First-principles data

[r2SCAN+rVV10] Ca8LaPt6 [R-3]: net magnetic moment = 0.0 μB/atom
[r2SCAN] Cu6MnSb6SiF42 [R-3] (remark: the magnetic order is undecided): net magnetic moment = 0.1 μB/atom
[r2SCAN+U, at the ground state's structure] ordered BaSr1.5Ca0.5B2O6 [P2/m]: estimated depth of Ce³⁺'s 5d level below the conduction band = 0.58 eV
[r2SCAN] In4Hf9N6 [P-3m1]: volume = 16 Å³/atom
[PBEsol] Ni2PtN(041) surface [Cmcm], without spin polarization: surface energy = 0.9 J/m2
[r2SCAN] ScHfW3C5 [Pmn21]: volume = 11 Å³/atom
[DD-r2SCANH] cristobalite-type BPO4 [I-4]: excess of the least direct gap over the band gap by DD-r2SCANH = 0.34 eV
[r2SCAN+rVV10] CaY7Si8Te24 [R3]: formation energy = -0.8 eV/atom
[r2SCAN] ordered Cs2LiGe3Sb0.25As0.75 [R3]: formation energy = -0.4 eV/atom
[r2SCAN] Y4RhSn4 [C2/m]: formation energy = -0.9 eV/atom
[r2SCAN+rVV10] Al4SnSb2Te [I-4]: formation energy = -0.2 eV/atom
[r2SCAN] RbLaYPt6 [P-3m1]: net magnetic moment = 0.0 μB/atom
[r2SCAN] Sc2HfN3(001) surface [P4/nmm]: work function = 1.7 eV
[r2SCAN+U] Ca4Ni3V(P2O7)4 [P1]: calculated band gap = 1.4 eV
[r2SCAN+rVV10] Ga3AsS3 [Cm]: volume = 22 Å³/atom
[HSE06+D3] α-BiB3O6: calculated least direct gap = 5.95 eV, calculated band gap with spin-orbit coupling = 4.91 eV, density = 5.08 g/cm³, energy above competing phases = 36 meV/atom; vs measured: band gap = 4.55 eV (single crystal), density = 4.8969 g/cm³ (single crystal)
[r2SCAN] TiNb3N6 [P21/m], neutral N vacancy, N-rich: formation energy = 0.3 eV
[r2SCAN+rVV10] Tb5Ag2Sb [Fmmm], neutral Sb vacancy (V_Sb), antimony-rich environment: formation energy = 4.0 eV
[r2SCAN] ordered In0.5Ga0.5N [Pmc21]: density = 6.61 g/cm³, energy above competing phases = 33 meV/atom, cohesive energy = 4.05 eV/atom
[r2SCAN] KRu4Rh4Ga6Bi2 [P4/mmm]: volume = 17 Å³/atom
[PBEsol] Sc2AsS [P63/mmc]: net magnetic moment = 0.0 μB/atom
[r2SCAN] NiGe2(331) surface [Fm-3m], without spin polarization: surface energy = 0.9 J/m2
[r2SCAN+U] CrTaO4 [Cmmm]: largest atomic moment = 2.45 μB, magnetisation = 0.00 T, lead of parallel spins over the best other order = -5.7 meV per magnetic atom
[r2SCAN] AcBO3 [Pnma]: shear modulus = 47 GPa, Young's modulus = 123 GPa
[r2SCANh] Si3C3H4 [Imm2]: net magnetic moment = 0.0 μB/atom
[r2SCAN] Ba2Nb2O5N [P4/mmm]: formation energy = -2.8 eV/atom
[r2SCAN+rVV10] Tl2Zr4Te5 [P3m1], no spin: density = 8.04 g/cm³, cohesive energy = 4.59 eV/atom, states at Fermi level = 0.448 per eV per atom
[HSE06] half-Heusler ZrNiSn [F-43m]: calculated least direct gap = 1.23 eV, calculated band gap with spin-orbit coupling = 0.58 eV; vs measured: smallest direct gap = 1.0 eV (half-Heusler, single crystal, optical reflectivity with Kramers-Kronig analysis), band gap = 0.45 eV (half-Heusler, single crystal, optical reflectivity with Kramers-Kronig analysis)
[r2SCAN+U] Fe2(SeO3)2(SeO4) [P-1]: shear modulus = 27 GPa, Young's modulus = 70 GPa
[HSE06 with spin-orbit coupling] Cu3TaTe4 [P-43m]: excess of the least direct gap over the band gap by HSE06 with spin-orbit coupling = 0.66 eV, narrowing of HSE06's band gap by spin-orbit coupling = 0.14 eV
[r2SCAN+rVV10] Ac2IrN3 [Immm]: net magnetic moment = 0.0 μB/atom
[r2SCAN] Ca2SnO2(001) surface [P4/nmm]: adsorption energy of whole H2O in r2SCAN = -0.66 eV